First-principles data

crystal, symmetry, case, theory, result, lab value
D03 Fe3Si, -, -, rVV10, formation energy -0.26 eV per atom, formation enthalpy = -93.8 kJ/mol (298 K)
C15 ZrZn2, Fd-3m, -, rVV10, lattice constant a 7.430 Å, a = 7.381 Å (MgCu2 type)
hexagonal close-packed Ti, -, -, SCAN, volume 17.2 Å³ per atom, volume = 17.66 Å³/atom (diffraction)
pyrochlore Sn2Ta2O7, -, structure relaxed at the r²SCAN level, LC-ωPBE, calculated least direct gap 7.30 eV, -
BiCuOSe, #129, -, vdW-DF-cx, lattice constant a 3.912 Å; lattice constant c 8.909 Å, "a = 3.929, c = 8.929 Å (powder XRD)"
Fe2GeO4, #227, -, HSE06, calculated least direct gap 2.15 eV, "optical gap = 2.3 eV (spinel, single crystal, approximate, optical absorption edge)"
Cu2ZnGeSe4, I-4, -, r²SCAN-L, formation energy -0.40 eV per atom, -
Zn3P2S8, #118, -, PBE, lattice constant a 7.908 Å; lattice constant c 9.201 Å, "a = 7.823, c = 9.053 Å (diffraction)"
Gd-211 (BaGd2CuO5), -, -, r²SCAN+rVV10, lattice constant a 12.240 Å; lattice constant b 5.703 Å; lattice constant c 7.193 Å, "a = 12.321, b = 5.724, c = 7.226 Å (diffraction, on the paper's own axes)"
TaCl3, #12, -, r²SCAN0, calculated least direct gap 2.37 eV, -
Cs2AgBiBr6, Fm-3m, -, SCAN, formation energy -1.25 eV per atom, -
Ni3S2, R32, -, BEEF-vdW, spin moment of Ni 0.00 μB, -
MgAl2O4 spinel, #227, -, HSE06, calculated band gap 7.18 eV, -
Ag2Nb(S2)(P2S6), Pnma, -, r²SCAN+D4, lattice constant a 12.241 Å; lattice constant b 26.517 Å; lattice constant c 6.759 Å, "a = 12.219, b = 26.372, c = 6.752 Å (diffraction, on the paper's own axes)"
Cs3Bi2I6Cl3, P-3m1, -, PBE, formation energy -1.15 eV per atom, -
Yb, #225, -, PBEsol, lattice constant a 5.070 Å, "a = 5.46 Å (fcc, 298 K)"
monoclinic NiP2, -, -, r²SCANh, volume 14.6 Å³ per atom, volume = 14.59 Å³/atom (diffraction)
rhombohedral GaF3, -, -, vdW-DF3-opt2, volume 11.5 Å³ per atom, "volume = 11.77 Å³/atom (293 K, diffraction)"
AlAs, -, -, LDA, isotropic shear modulus 41.2 GPa; isotropic Young's modulus 105 GPa; isotropic Poisson's ratio 0.269; elastic constant C11 112 GPa; elastic constant C12 57.0 GPa; elastic constant C13 57.0 GPa, "shear modulus = 44 GPa, Young's modulus = 116 GPa, Poisson's ratio = 0.26 (zincblende), C11 = 119.3 GPa (zinc blende, 300 K), C12 = 57 GPa"
Tl3TaS4, I-43m, -, optB88-vdW, volume 28.9 Å³ per atom, volume = 28.20 Å³/atom (diffraction)
InN, -, -, BLYP, elastic constant C33 196 GPa; elastic constant C44 47.7 GPa; elastic constant C66 54.9 GPa, "InN (P63mc): C33 = 265 GPa (film, grazing-incidence inelastic x-ray scattering), C44 = 55 GPa (film, grazing-incidence inelastic x-ray scattering), C66 = 58 GPa (film, grazing-incidence inelastic x-ray scattering)"
BaMn2As2, #139, -, vdW-DF-cx, spin moment of Mn 3.23 μB, "ordered moment = 3.88 μB (tetragonal ThCr2Si2-type, for Mn, 10 K, neutron powder diffraction)"
BaEu2ZnO5, #62, -, RPBE, lattice constant a 12.749 Å; lattice constant b 5.881 Å; lattice constant c 7.386 Å, "a = 12.536, b = 5.791, c = 7.179 Å (diffraction, on the paper's own axes)"
CePO4, P21/c, -, revPBE+D3, volume 12.6 Å³ per atom, volume = 12.50 Å³/atom (diffraction)